According to BLYP, LaCu₆In₆ [C2/m, no. 12] has a density of states within about 0.4 eV of the Fermi level of 0.293 states/eV per atom.
According to DFT-PBEsol, WPt₈(001) [I4/mmm, no. 139] (7.8 Å film) has a computed band gap of 0.00 eV.
At the DFT-HSE06 level, a neutral native Ag interstitial in Ag₂HgSiSe₂Te₂ [C2, no. 5] (32-atom cell) shows a computed widest gap near the Fermi level of 0.607 eV and a computed gap between filled and empty levels of 0.000 eV.
According to DFT-PBEsol, IrSn₄(100) [P4/nbm, no. 125] (9.5 Å film) has a computed band gap of 0.00 eV. In the lab, bulk IrSn4 (I41/acd) shows a band gap of 0 eV (a metal, no gap).
According to DFT-r2SCAN, Se replacing Cu in rhombohedral β-CuCNS (1 in 16) (remark: doubtful) has a net spin moment of the cell of 0.466 μB and a largest spin moment on one atom of 0.028 μB.
At the HISS level, Re replacing Si (site 2 of 2) in Pd₂Si [P31m, no. 157] (1 in 9) shows a density of states within about 0.4 eV of the Fermi level of 0.207 states/eV per atom.
According to DFT-HSE06, Ni₂AlSiGe₂ [P1, no. 1] has a volume of 13.7 Å³/atom.
According to DFT-HSE06, ZrTiPdIn(110) [P4mm, no. 99] (10.6 Å film) has a density of states within about 0.2 eV of the Fermi level of 0.553 states/eV per atom.
At the DFT-PBEsol level, the (110) surface of Co3CuAl4 [P4/mmm] (8.0 Å film) shows a surface energy of 2.15 J/m2.
According to DFT-HSE06, ordered Si₀.₅Ge₀.₂₅Sn₀.₂₅(010) [Fmm2, no. 42] (14.5 Å film, hydrogen-capped) has an electron affinity of 3.63 eV.
According to r2SCAN+SOC, neutral Sc on the Zn site (site 2 of 3) in Sc₃Pd₂Zn₇ [C2/m, no. 12] (36-atom cell, from the pure elements) (remark: doubtful: it includes the strain energy of another functional's geometry) has a formation energy of 0.36 eV.
At the HLE17 level, a neutral Ca vacancy in Ca2PdAl3 [R-3m] (24-atom cell) shows a density of states within about 0.4 eV of the Fermi level of 0.486 states/eV per atom.